## monoclinic Be₂CaN₁₀OP₄Y₂ [Pc]
r2SCAN results
formation energy: -1.42 eV per atom

## orthorhombic AgInS₃SeSn [Ima2]
r2SCAN results
formation energy: -0.54 eV per atom

## Pt4AgAu [P3m1], (0001) surface
RPBE results
adsorption energy of C by RPBE: 3.57 eV
adsorption energy of CH3 by RPBE: 0.69 eV
adsorption energy of C less that of CH3 by RPBE: 2.87 eV

## tetragonal B₃BaP₅ [P4̄2₁m]
PBEsol results
volume: 16.2 Å³ per atom

## BeAl2SnN4 [Pmn21]
r2SCAN results
bulk modulus: 188 GPa

## L12 FePd₃ [Pm3̄m]
r2SCAN results
bulk modulus: 187 GPa
expt.: bulk modulus 188 GPa (atomically ordered cubic (Cu3Au type), single crystal, high-pressure single-crystal neutron diffraction)

## Ti5Ta2Si2N10 [R-3m]
r2SCAN results
volume: 10.1 Å³ per atom

## monoclinic Al₅As₉B₃FeO₃₆ [C2]
r2SCAN+U results
formation energy: -2.05 eV per atom

## LiAgZn4Al2O8 [Pm]
HSE06 results
calculated band gap: 2.64 eV

## AlB2-type tantalum diboride [P6/mmm]
r2SCAN+rVV10 results
bulk modulus: 321 GPa
expt.: bulk modulus 336.3 GPa (AlB2-type hexagonal, powder, equation of state from high-pressure X-ray diffraction)

## RbCu9MgMnSb4S13 [C2]
HSE06 results
calculated band gap: 1.89 eV

## orthorhombic Sr₅CaFe₄O₁₂ (strontium calcium iron oxide) [Amm2]
r2SCAN+U results
density: 4.94 g/cm³
energy above competing phases: 23 meV/atom